DFT results

With r2SCAN, we obtain for K1 Pb1 Sb1 (P6_3/mmc, #194) a V/N of 33 A^3/atom.
With vdW-DF-cx, we obtain for MgAl2H8 (P2) a mass per unit volume of 1.41 g/cc and a decomposition energy (negative if stable) of 18 meV/atom. Experimentally, MgAl2H8 (P-3m1) has a density of 1.1 g/cm³.
Calculations on KNb2Se4 (Pnnm) with r2SCAN+rVV10 (remark: the magnetic order is undecided) yield a magnetic moment per atom of 0.0 μB/atom.
With HSE06, on r2SCAN's cells, we obtain for Ba1 Cs1 P1 (P4/nmm, #129) a dE_g/dP (HSE06) of 254.5 meV per GPa.
With HSE06, we obtain for alpha-magnesium hydride a V/N of 10 A^3/atom. Experiment gives it a volume of 10.27 Å³/atom (diffraction).
With PBE, we obtain for Cs1 Ir1 Se2 (R3m, #160) a magnetic moment per atom of 0.0 μB/atom.
With BEEF-vdW, we obtain for Ca2 Ge1 Zn1 (P2_1/m, #11) a magnetic moment per atom of 0.0 μB/atom.
With r2SCAN, we obtain for sodium tetraborate (C2, #5) a V/N of 11 A^3/atom. When Na2B4O7 (P-1) is measured, the volume is 10.13 Å³/atom (diffraction).
With r2SCAN, we obtain for B2 Ba1 Be1 O5 (P2_1, #4) a calculated bandgap energy of 2.8 eV.
Calculations on β-bismuth ferrite with r2SCAN+U yield a V/N of 12 A^3/atom. As measured, BiFeO3 (R3c) has a volume of 12.46 Å³/atom (298 K, diffraction).
With r2SCAN, we obtain for MnRuF6 (R-3) a magnetic moment per atom of 0.0 μB/atom.
With r2SCAN+U, with Eu²⁺ and U = 5 eV, we obtain for EuBeSiS4 (I222) an energy position of the first unoccupied 4f state from r²SCAN+U of 10.9 eV and a r2SCAN+U energy of the highest occupied 4f state of 0.4 eV.
Calculations on NaCl-type neodymium nitride with HSE06 (remark: 4f levels left out) yield a calculated bandgap energy of 0.6 eV.
With r2SCAN, we obtain for MgMn3N (Pm-3m) (remark: the magnetic order is undecided) a magnetic moment per atom of 0.0 μB/atom.
With DD-r2SCANH with spin-orbit coupling, we obtain for Li1 Lu1 O6 Si2 (C2/c, #15) a calculated bandgap energy of 9.1 eV.
With r2SCAN+D4, we obtain for SiPH6I (R3m) a magnetic moment per atom of 0.0 μB/atom.